Computed values

| crystal | symmetry | case | functional | remark | result | expt. |
|---|---|---|---|---|---|---|
| Cu3V2O8 | P21/c | - | HISS | not the ground state; doubtful | computed widest gap in the density of states around EF 3.570 eV | Cu3V2O8 (P-1): band gap 2.18 eV (powder, diffuse reflectance) |
| ordered Sc0.5In0.375Al0.125N | Pm | neutral N vacancy (next to 1 Al and 5 Sc), 32-atom cell | optPBE-vdW | - | computed widest gap in the density of states around EF 0.550 eV; computed highest occupied to lowest unoccupied eigenvalue gap 0.000 eV | - |
| CuLaBaTe3 | Pnma | Se at the Te position (site 2 of 3), 4.17% Se | HSE06 | - | computed widest gap in the density of states around EF 1.445 eV; computed highest occupied to lowest unoccupied eigenvalue gap 1.445 eV | - |
| diamond cubic Si | Fd-3m | - | DSH | - | computed widest gap in the density of states around EF 1.243 eV; computed highest occupied to lowest unoccupied eigenvalue gap 1.243 eV | band gap 1.11 eV (300 K) |
| ordered Bi2S1.5Te1.5 | Cm | neutral S-on-Te antisite defect (site 2 of 3), 30-atom cell | r2SCAN+D3(BJ) | - | computed widest gap in the density of states around EF 0.672 eV; computed highest occupied to lowest unoccupied eigenvalue gap 0.672 eV | undoped Bi2S1.5Te1.5 (alloy, R-3m): band gap 0.2 eV (ARPES at 10-80 K) |
| thortveitite-type Sc2Ge2O7 | C2/m | Lu substituting for Sc, 1 in 8 | MS0 | - | computed widest gap in the density of states around EF 4.916 eV; computed highest occupied to lowest unoccupied eigenvalue gap 4.916 eV | - |
| MoCrF6 | R-3 | neutral Mo-on-Cr antisite defect, 32-atom cell | HSE06 | doubtful: the run may have ended in a false, metastable or unconverged electronic or spin state | computed widest gap in the density of states around EF 2.164 eV; computed highest occupied to lowest unoccupied eigenvalue gap 2.164 eV; net magnetic moment of the simulation cell (spin only) 22 Bohr magnetons | - |
| LiHTe | Pmc21 | P at the Te position (site 2 of 2), 25% P | PBEsol | doubtful | computed widest gap in the density of states around EF 0.595 eV | - |
| MgSc2SnO6 | R3 | Ag substituting for Mg, 1 in 4 | LDA | - | computed widest gap in the density of states around EF 2.350 eV; computed highest occupied to lowest unoccupied eigenvalue gap 0.000 eV | - |
| BiInTl2Br6 | R3 | - | HISS | - | computed widest gap in the density of states around EF 2.448 eV; computed highest occupied to lowest unoccupied eigenvalue gap 2.448 eV | - |
| Bi4As2S3 | P-3m1 | Ge at the As position, 1 in 8 | LDA | - | computed widest gap in the density of states around EF 0.317 eV; computed highest occupied to lowest unoccupied eigenvalue gap 0.000 eV | - |
| GaMg2SbN4 | Pmn21 | Au at the Mg position, 1 in 8 | PBEsol | - | computed widest gap in the density of states around EF 0.441 eV; computed highest occupied to lowest unoccupied eigenvalue gap 0.142 eV | - |
| scandium vanadate | P2/c | neutral vanadium vacancy, 48-atom cell | BLYP | doubtful | computed widest gap in the density of states around EF 0.727 eV | undoped ScVO4 (I41/amd): optical gap 3.49 eV (77 K, lowest band of the luminescence excitation spectrum) |
| FrCuCl3 | C2/c | Br substituting for Cl (5-fold site), 1 in 18 | HISS | doubtful | computed widest gap in the density of states around EF 3.323 eV | - |
| ordered AgAlS0.5Te1.5 | C2 | - | HSE06 | - | computed widest gap in the density of states around EF 2.146 eV; computed highest occupied to lowest unoccupied eigenvalue gap 2.146 eV | - |
| Sn2Si5Ge7 | P1 | neutral Si-on-Sn antisite defect (site 1 of 2), 28-atom cell | GFN1-xTB (tight binding) | - | computed widest gap in the density of states around EF 0.405 eV; computed highest occupied to lowest unoccupied eigenvalue gap 0.405 eV | - |
| LaAsP | P21/c | - | HSE06 | - | computed widest gap in the density of states around EF 0.365 eV; computed highest occupied to lowest unoccupied eigenvalue gap 0.365 eV | - |
| Mg2Ag2Ga2Se5I | Cc | far pair | PBEsol | - | computed widest gap in the density of states around EF 0.423 eV; computed highest occupied to lowest unoccupied eigenvalue gap 0.000 eV | - |
| SnSi5C6 | Pmm2 | - | DD-PBE0 | - | computed widest gap in the density of states around EF 1.767 eV; computed highest occupied to lowest unoccupied eigenvalue gap 1.767 eV | - |
| germania | Ima2 | Sn at the Ge position, 8.33% Sn | HSE06 | - | computed widest gap in the density of states around EF 5.386 eV; computed highest occupied to lowest unoccupied eigenvalue gap 5.386 eV | undoped GeO2 (rutile, P42/mnm): band gap 4.68 eV (10 K, optical absorption) |
| Al2GaAs3 | Cmc21 | neutral As vacancy (next to 3 Al and 1 Ga), 72-atom cell | HSE06 | - | computed widest gap in the density of states around EF 1.023 eV; computed highest occupied to lowest unoccupied eigenvalue gap 0.000 eV | - |
| Sn3S4Se2 | P3m1 | - | SCAN0 | - | computed widest gap in the density of states around EF 2.681 eV; computed highest occupied to lowest unoccupied eigenvalue gap 2.681 eV | - |
| ordered NbAs0.5P0.5 | C2 | Ta at the Nb position (site 5 of 5), 1 in 16 | GW (G0W0@r2SCAN) | doubtful: the k-points may have missed a band edge, or a crossing of bands | computed widest gap in the density of states around EF 0.247 eV; computed highest occupied to lowest unoccupied eigenvalue gap 0.247 eV | - |
| BiSc2LiO6 | R3 | Sb at the Bi position, 25% Sb | HISS | - | computed widest gap in the density of states around EF 4.902 eV; computed highest occupied to lowest unoccupied eigenvalue gap 4.902 eV | - |
| IrSr4O6 | R-3c | - | HSEsol | - | computed widest gap in the density of states around EF 2.306 eV; computed highest occupied to lowest unoccupied eigenvalue gap 1.035 eV; maximum spin magnetic moment on a single atom 0.688 Bohr magnetons | - |
| TcNiBr6 | P-31m | - | CAM-B3LYP | doubtful: the run may have ended in a false, metastable or unconverged electronic or spin state | computed widest gap in the density of states around EF 4.405 eV; computed highest occupied to lowest unoccupied eigenvalue gap 4.405 eV; maximum spin magnetic moment on a single atom 1.554 Bohr magnetons | - |
| thortveitite-type calcium pyroarsenate | - | H at the O position (site 1 of 3), 1 in 21 | rMS-RPBEl | doubtful: the cell's symmetry or starting geometry may have kept it from a lower structure | computed widest gap in the density of states around EF 1.773 eV; computed highest occupied to lowest unoccupied eigenvalue gap 0.402 eV | - |
| ordered GeS0.25Se0.75 | P21 | I at the Se position (site 1 of 3), 1 in 12 | HSE06 | - | computed widest gap in the density of states around EF 1.304 eV; computed highest occupied to lowest unoccupied eigenvalue gap 0.000 eV | GeS0.25Se0.75 (alloy, Pnma): band gap 1.27 eV (nanostructure, diffuse reflectance) |
| 3R-silver indium oxide | - | Mn at the In position, 1 in 7 | DD-RSH-CAM | doubtful | computed widest gap in the density of states around EF 2.470 eV | undoped AgInO2 (α, delafossite, R-3m): band gap 1.92 eV |
| CaTi2O4-type magnesium aluminum oxide | - | Hg at the Al position, 1 in 12 | LDA | - | computed widest gap in the density of states around EF 3.275 eV; computed highest occupied to lowest unoccupied eigenvalue gap 0.253 eV | - |
| ordered Ga2.5Al0.5N2P | P3 | neutral N vacancy (next to 1 Al and 3 Ga), 36-atom cell | HSE06 | doubtful: the run may have ended in a false, metastable or unconverged electronic or spin state | computed widest gap in the density of states around EF 1.142 eV | - |
| AlIn2PAs2 | I-4m2 | neutral In vacancy, 30-atom cell | r2SCAN | - | computed widest gap in the density of states around EF 1.087 eV; computed highest occupied to lowest unoccupied eigenvalue gap 0.000 eV | - |